| Formula | Symmetry | Case | Theory | Remark | Result | experimental value |
|---|---|---|---|---|---|---|
| YPdAl5 | P4/mmm | - | PET-OMat-S (machine-learned potential) | - | GH 55.39 GPa; aggregate Young's modulus Y (VRH) 136.8 GPa; elastic constant C11 174.3 GPa; elastic constant C12 22.42 GPa; elastic constant C13 55.38 GPa; elastic constant C33 161.5 GPa | - |
| ordered Cd0.4Hg0.2Zn0.4Te | R3m | R3m configuration, 10% heteroatomic pairs | DFT-PBEsol | - | V/N 31.8 A^3/atom | - |
| alpha-WB | I41/amd | at 10 GPa | DFT-PBEsol | - | V/N 10.0 A^3/atom | WB (I41/amd) at ambient pressure: volume 10.27 Å³/atom (diffraction) |
| NaLi3Au4Br8 | R-3m | -1.2% biaxial strain in the (0001) plane | r2SCANh | - | theoretical band gap 3.80 eV | - |
| KBaMo6S6 | P-6 | - | hybrid DFT (HSE06) | - | V/N 20.8 A^3/atom | - |
| RbAlAsH | P6_3mc | - | HSE06+BSE | - | index of refraction at 589 nm (excitons included) 2.883 | - |
| MoPt5 | P4/mmm | - | DFT-PBEsol | - | density of states within about 0.2 eV of the Fermi energy 1.204 states/eV per atom | - |
| Co4Ag3 | I4/mmm | - | DFT-PBEsol | - | crystallographic density Dx 10.04 g/cm^3; mean distance to the closest neighbouring atom 2.492 Å; unit-cell parameter a 2.707 Å; c 25.23 Å; average nearest-neighbor distance at the 12-coordinate Co site 2.589 Å | - |
| CO2 | Cmce | 2 GPa | hybrid DFT (HSE06) | - | average electron effective mass 0.75 m0 | - |
| FeCo3Ni3 | P6_3/m | -3.6% isotropic strain within the (0001) plane | DFT-PBEsol | - | unit-cell parameter a 6.278 Å; c 4.068 Å; crystallographic density Dx 9.773 g/cm^3; mean distance to the closest neighbouring atom 2.356 Å; shortest Co–X distance (X in the first shell) 2.345 Å; longest Co–X distance (X = first-shell neighbor) 2.459 Å | - |
| RbIrPO6 | P312 | - | hybrid DFT (HSE06) | - | theoretical band gap 0.00 eV | - |
| ordered Al0.625Ga0.375N | C222 | -1.5% uniaxial deformation along [100] | hybrid DFT (HSE06) | - | unit-cell parameter a 5.713 Å; unit-cell edge length b 8.280 Å; c 5.792 Å; crystallographic density Dx 5.529 g/cm^3; mean distance to the closest neighbouring atom 2.022 Å; shortest Ga–X distance (X in the first shell) 2.030 Å | - |
| VTi2NbO8 | Cmm2 | cell parameters taken from VHf2NbO8 | DFT-PBEsol | - | theoretical band gap 0.00 eV | - |
| ordered Sn1.5Si1.5N4 | C2 | +1% uniaxial deformation along [001] | DFT (LDA) | - | theoretical smallest valence-to-conduction band gap at the same k-point 1.685 eV | - |
| ordered Cd0.6Zn0.4Se0.6Te0.4 | Cm | -1.5% uniaxial deformation along [100] | DFT (r2SCAN) | - | strain energy per atom 1.315 meV/atom; uniaxial stress (+ tensile, − compressive) -0.895 GPa | - |
| PbBi2O4 | C2/m | - | TASK | - | theoretical smallest valence-to-conduction band gap at the same k-point 2.473 eV | - |
| Li4AuCu3 | Pmm2 | - | PET-OMat-S (machine-learned potential) | - | formation energy from the elements -0.12 eV/atom | - |
| U4ReOsAl6 | P-3m1 | - | DFT (r2SCAN) | doubtful | V/N 18.8 A^3/atom | - |
| Sc3Ni2Ag | P4/mmm | +2.4% isotropic strain within the (100) plane | DFT (LDA) | - | theoretical band gap 0.00 eV | - |
| PuPt | R-3m | - | DFT (LDA) | not the ground state | magnetization M 1.81 μ_B/atom | PuPt (Cmcm): saturation moment per atom 0.11 μB (magnetisation) |
| C5H11NO5 | Cc | at 4 GPa | HSE06+D3 | - | theoretical smallest valence-to-conduction band gap at the same k-point 6.782 eV | - |
| SrCoSb | P63/mmc | - | DFT (r2SCAN) | doubtful: the run may have ended in a false, metastable or unconverged electronic or spin state | formation energy from the elements -0.34 eV/atom | - |
| SrMg2Sb2O8 | P-3 | cell parameters taken from SrMg2P2O8 | MACE-MPA-0 (machine-learned potential) | - | elastic constant C11 -25.07 GPa; elastic constant C12 339.2 GPa; elastic constant C13 155.9 GPa; elastic constant C33 190.6 GPa; elastic constant C44 -170.2 GPa | - |
| Sb3Al5PAs7 | R3m | - | DFT-PBEsol | - | density of states within about 0.4 eV of the Fermi energy 0.228 states/eV per atom | - |